EAM (force field) gives Ni<sub>7</sub>Al (I4/mmm) ((100)-plane biaxial strain: -0.75%) (remark: without LO-TO splitting) a maximum zone-center phonon frequency (no LO-TO splitting) of 368 cm-1.
vdW-DF2 predicts that sudovikovite (platinum diselenide) (remark: without LO-TO splitting) has a maximum zone-center phonon frequency (no LO-TO splitting) of 197 cm-1.
GGA-PBEsol gives Cs<sub>2</sub>PdF<sub>6</sub> (P-3m1) (at p = 20 GPa) (remark: without LO-TO splitting) a maximum zone-center phonon frequency (no LO-TO splitting) of 641 cm-1.
GGA-PBEsol gives WSi (P4/nmm) (uniaxial strain ε = +1% along [100]) (remark: without LO-TO splitting) a maximum zone-center phonon frequency (no LO-TO splitting) of 383 cm-1.
BEEF-vdW predicts that TaCu<sub>2</sub> (I4/mmm) (remark: without LO-TO splitting) has a maximum zone-center phonon frequency (no LO-TO splitting) of 212 cm-1.
r²SCAN predicts that In3AlP2Sb2 (P3m1) (on the lattice of Ga3AlP2Sb2) (remark: without LO-TO splitting) has a maximum zone-center phonon frequency (no LO-TO splitting) of 476 cm-1.
LDA gives AuAgF<sub>6</sub> (P312) (remark: without LO-TO splitting) a maximum zone-center phonon frequency (no LO-TO splitting) of 575 cm-1.
HSE predicts that IrPt4 (I4/m) (-1% uniaxial strain along [110]) (remark: without LO-TO splitting) has a maximum zone-center phonon frequency (no LO-TO splitting) of 182 cm-1.
r²SCAN predicts that YRh<sub>2</sub>Sn (I4/mmm) (sheared by +3% between the [110] and [001] axes) (remark: without LO-TO splitting) has a maximum zone-center phonon frequency (no LO-TO splitting) of 211 cm-1.
GGA-PBEsol gives HfZrPd2Cu2Al2 (P-4m2) (remark: without LO-TO splitting) a maximum zone-center phonon frequency (no LO-TO splitting) of 275 cm-1.
GGA-PBEsol gives Ba2Bi3 (Immm) (remark: without LO-TO splitting) a maximum zone-center phonon frequency (no LO-TO splitting) of 109 cm-1.
GGA-PBEsol gives tellurium dioxide (TeO<sub>2</sub>) (Fdd2) (remark: doubtful: it relaxed to a cell whose proportions differ from the given one's by over 8%; without LO-TO splitting) a maximum zone-center phonon frequency (no LO-TO splitting) of 702 cm-1. Measurements on TeO2 (P41212) find a highest zone-centre phonon of 786 cm⁻¹ (at 85 K, by Raman scattering, on a single crystal).
GGA-PBEsol gives ZrHfNbN3 (P3m1) (-2.25% biaxial strain in the (0001) plane) (remark: without LO-TO splitting) a maximum zone-center phonon frequency (no LO-TO splitting) of 563 cm-1.
PET-OMAD-S (machine-learned potential) predicts that ZrAgGa<sub>2</sub> (P4/mmm) (+3% biaxial strain parallel to (001), zero out-of-plane strain) (remark: without LO-TO splitting) has a maximum zone-center phonon frequency (no LO-TO splitting) of 196 cm-1.
r²SCAN gives Ba<sub>2</sub>SrSO<sub>6</sub> (Fm-3m) (at p = 4.5 GPa) (remark: without LO-TO splitting) a maximum zone-center phonon frequency (no LO-TO splitting) of 776 cm-1.
PET-OMAD-S+D3(BJ) (machine-learned potential) gives KTlAgTaSe<sub>4</sub> (I222) (remark: without LO-TO splitting) a maximum zone-center phonon frequency (no LO-TO splitting) of 267 cm-1.
r²SCAN gives Mg3BN3 (P63/m) (at 9 GPa) (remark: without LO-TO splitting) a maximum zone-center phonon frequency (no LO-TO splitting) of 1051 cm-1.
r²SCAN gives BaPt2As (I-42d) (remark: without LO-TO splitting) a maximum zone-center phonon frequency (no LO-TO splitting) of 316 cm-1.
r²SCAN predicts that ZrSnO4 (Cmmm) (remark: without LO-TO splitting) has a maximum zone-center phonon frequency (no LO-TO splitting) of 766 cm-1.
r²SCAN gives AlCuN (P4/nmm) (at 12 GPa) (remark: without LO-TO splitting) a maximum zone-center phonon frequency (no LO-TO splitting) of 704 cm-1.
r²SCAN predicts that ScRhZn<sub>4</sub> (F-43m) (uniaxial ε_[001] = +2.4%, ε<sub>⊥</sub> = 0) (remark: without LO-TO splitting) has a maximum zone-center phonon frequency (no LO-TO splitting) of 329 cm-1.
HSE03 predicts that HfMoSi<sub>2</sub>C<sub>4</sub> (P3m1) (remark: without LO-TO splitting) has a maximum zone-center phonon frequency (no LO-TO splitting) of 905 cm-1.
PET-OMat-S (machine-learned potential) predicts that NaTbO2 (I41/amd) (+1% biaxial strain in the (001) plane) (remark: without LO-TO splitting) has a maximum zone-center phonon frequency (no LO-TO splitting) of 410 cm-1.
r²SCAN gives Y2ScInN4 (P4/mmm) (remark: without LO-TO splitting) a maximum zone-center phonon frequency (no LO-TO splitting) of 502 cm-1.
GGA-PBEsol predicts that Lu2In (P63/mmc) (on the lattice of Y2In) (remark: without LO-TO splitting) has a maximum zone-center phonon frequency (no LO-TO splitting) of 126 cm-1.
GGA-PBEsol predicts that Ca<sub>2</sub>Zn<sub>3</sub>Se<sub>4</sub>Te (R3m) (remark: without LO-TO splitting) has a maximum zone-center phonon frequency (no LO-TO splitting) of 274 cm-1.
EAM (force field) predicts that Mg<sub>2</sub>NiCu<sub>3</sub> (R-3m) (remark: without LO-TO splitting) has a maximum zone-center phonon frequency (no LO-TO splitting) of 290 cm-1.
MACE-MPA-0 (machine-learned potential) gives LaInSeS (Pm) (on the lattice of LaAlSeS) (remark: without LO-TO splitting) a maximum zone-center phonon frequency (no LO-TO splitting) of 204 cm-1.
SOGGA gives Mg<sub>2</sub>CuAlSe<sub>4</sub> (I-42m) ((100)-plane biaxial strain: +1.5%) (remark: without LO-TO splitting) a maximum zone-center phonon frequency (no LO-TO splitting) of 344 cm-1.
LDA predicts that ScInS<sub>2</sub> (R-3m) (remark: without LO-TO splitting) has a maximum zone-center phonon frequency (no LO-TO splitting) of 323 cm-1.
GGA-PBEsol gives In<sub>2</sub>SbSe (P4/mmm) (at the lattice parameters of In<sub>2</sub>SbTe) (remark: without LO-TO splitting) a maximum zone-center phonon frequency (no LO-TO splitting) of 134 cm-1.
r²SCAN gives GaAl2N3 (P-3m1) (at 12 GPa) (remark: without LO-TO splitting) a maximum zone-center phonon frequency (no LO-TO splitting) of 832 cm-1.